When KBiSe2 in Fd-3m is calculated with DD-r²SCANH with spin-orbit coupling, the calculated band gap Eg is 1.5 eV. Experiment gives KBiSe2 (R-3m) a band gap of 1.09 eV (powder, diffuse reflectance).
We ran DFT-r2SCAN on the (001) surface of Eu3GaO in I4/mcm and found that its E_surf is 0.7 J m⁻².
We ran DFT-r2SCAN on monoclinic Ti5RbO8 in No. 12 (remark: the magnetic order is undecided) and found that its magnetic moment is 0.1 μB per atom.
We ran HSEsol on orthorhombic Zn16Mg16OTe31 in No. 35 and found that its E_form is -0.8 eV per atom.
When orthorhombic AlZn2NaO4 in No. 31 is calculated with DFT-HSE06, the calculated minimum vertical gap between the valence and conduction bands is 4.25 eV.
We ran RPA, on RPBE's structures on a (210)-oriented FeB-type HfSi surface (sites: 1) and found that its RPA adsorption energy of C is 2.21 eV.
When Li2Co2Ga3 in I4/mmm is calculated with DFT-PBEsol, the bulk modulus is 57 GPa.
When the (0001) surface of PtTl6Se2 in R-3 is calculated with r²SCAN+rVV10, the E_surf is 0.3 J m⁻².
When the (001) surface of Zn3AsTe2 in Pbca is calculated with r²SCAN+rVV10, the E_surf is 0.5 J m⁻².
We ran r²SCAN+D4 on NdSiC6 in P6/mmm and found that its shear modulus G is 72 GPa and its modulus of elasticity is 183 GPa.
We ran r²SCAN+rVV10 on Ba2GeTe4 in P21/m and found that its atomic volume is 38 Å³/atom.
When monoclinic Hf3Lu2N6 in No. 12 is calculated with DFT-PBEsol, the density ρ is 11.22 g/cm³ and the energy relative to competing phases is 44 meV atom⁻¹.